Calculated properties

trigonal MoReS₃Se (#156); DFT-LDA (remark: doubtful: it includes the strain energy of another functional's geometry); ΔHf -0.67 eV per atom
monoclinic C₄H₄N₈ (#14), at 2 GPa; r²SCAN+D4 (remark: doubtful); direction-averaged hole mass mh (harmonic mean) 3.916 m_0
Al4AsSb3 (I-42m); optB88-vdW; calculated Eg^dir 1.060 eV
monoclinic HfTi₂Se₆ (#12); r2SCAN meta-GGA; D_calc 5.683 g cm⁻³; mean nearest-neighbor separation 2.539 angstrom; lattice parameter along the a axis 12.64 angstrom; unit cell dimension b 4.890 angstrom; c-axis length 8.311 angstrom; β (conventional cell) 121.7 degrees
trigonal Sn₆GeSi₅ (#156), -0.75% biaxial strain parallel to (112̄0); PET-MAD-S 1.6+D3(BJ) (machine-learned potential); cell volume per atom 27.1 Å^3/atom
orthorhombic HfO₂ (#60), uniaxial ε_[001] = +1.5%, ε⊥ = 0; GLLB-SC; direction-averaged hole mass mh (harmonic mean) 2.707 m_0
hexagonal AsSeF (#186); HSE06 hybrid DFT; calculated Eg^dir 2.672 eV; direction-averaged hole mass mh (harmonic mean) 1.359 m_0
HgIn4Sb4Se (R3m), +0.8% uniaxial strain along [11-20]; SOGGA; cell volume per atom 33.3 Å^3/atom
orthorhombic CaCuO₂ (#65), at 4 GPa; MACE-MPA-0 (machine-learned potential); cell volume per atom 11.7 Å^3/atom
Ti2NbMoSe8 (Cm), +1% biaxial strain in the (100) plane; rVV10; cell volume per atom 22.8 Å^3/atom
monoclinic Hg₃Zn₃S₂Se₄ (#8); HSE06 hybrid DFT; calculated electronic band gap 1.11 eV
cubic ThS (#225); r²SCAN+rVV10; cell volume per atom 23.3 Å^3/atom [expt.: volume 22.80 Å³/atom (diffraction)]
orthorhombic FeWO₄Cl (#59), uudd state; HSE06 hybrid DFT; magnetic moment per atom 0.00 μB/atom
orthorhombic BaFePtP₂ (#22); GGA-PBEsol; D_calc 7.879 g cm⁻³; mean nearest-neighbor separation 2.521 angstrom; lattice parameter along the a axis 5.561 angstrom; unit cell dimension b 5.562 angstrom; c-axis length 12.27 angstrom; Pt-site bond length averaged over the 4 nearest neighbours 2.318 angstrom
monoclinic In₅GaAl₂N₂P₆ (#8), uniaxial ε_[001] = +2%, ε⊥ = 0; r2SCAN meta-GGA; ΔE vs. the undeformed cell 3.683 meV atom⁻¹; σ_uniaxial (tensile > 0) 2.882 GPa
Mg2Cd2HgTe5 (Cm), -1% biaxial strain in the (001) plane; DFT-LDA; calculated electronic band gap 0.89 eV
CoSn2 (I4/mcm); vdW-DF2; density of states N(E) averaged over approximately EF ± 0.2 eV 0.712 states/eV per atom
tetragonal Zn₂GeTe₄ (#121); r²SCAN+D3(BJ); calculated Eg^dir 1.244 eV
orthorhombic CCl₄ (#43); GLLB-SC; direction-averaged hole mass mh (harmonic mean) 4.353 m_0
hexagonal MoPd₃ (#194); HSE06 hybrid DFT; calculated electronic band gap 0.00 eV
monoclinic NaLiZnS₂ (#8), lattice fixed to that of NaLiMnS₂; GGA-PBEsol; Hill-averaged shear modulus GH 25.21 GPa; E_VRH 62.91 GPa; Hill-averaged Poisson ratio 0.248; aggregate compressional wave velocity VP 5.067 km s⁻¹; polycrystalline transverse sound velocity 2.934 km s⁻¹; Debye temperature from elastic constants 369.4 K
orthorhombic Ti₇CoCu₈ (#25), uniaxially strained by -1.5% along [001]; r2SCAN meta-GGA; calculated electronic band gap 0.00 eV
RbMgLiTe2 (I-4m2); PET-MAD-S 1.6 (machine-learned potential); Hill-averaged shear modulus GH 10.50 GPa; E_VRH 26.61 GPa; C11 46.29 GPa; C12 6.13 GPa; C13 8.82 GPa; C33 32.69 GPa
CdI2-type SiS₂; GGA-PBEsol; calculated electronic band gap 1.30 eV
monoclinic Ni₂F₅ (#15); GGA-PBEsol; Ni-site bond length averaged over the 6 nearest neighbours 1.930 angstrom
SrMn2N3 (Cmcm); GGA-PBEsol; density of states N(E) averaged over approximately EF ± 0.4 eV 0.576 states/eV per atom
tetragonal AgCu₂PSe₄ (#121); DFT-LDA (remark: doubtful: the gap is so narrow that the bands may be crossed or inverted); calculated Eg^dir 0.057 eV
tetragonal TaCr₄Al₃ (#123); HSE06 hybrid DFT; density of states N(E) averaged over approximately EF ± 0.2 eV 0.266 states/eV per atom; spin polarization ratio near the Fermi energy -36.92 %; largest atomic spin magnetic moment 3.260 Bohr magnetons
tetragonal Pd₂CoIn (#123); GGA-PBEsol; magnetic moment per atom 0.46 μB/atom
tetragonal Sr₂ZnAg₄Ga₃ (#115), lattice fixed to that of Sr₂MgAg₄Ga₃; r2SCAN meta-GGA; R(589 nm) 75.61 %; refractive index n (λ = 589 nm) 1.214; extinction coefficient k at 589 nm 3.873; refractive index n (λ = 193 nm) 0.959; extinction coefficient k at 193 nm 1.639
tetragonal GdSc₂ZnN (#123); GGA-PBEsol; ΔHf -0.94 eV per atom
orthorhombic MnNiSn (#63); r2SCAN meta-GGA; magnetic moment per atom 1.30 μB/atom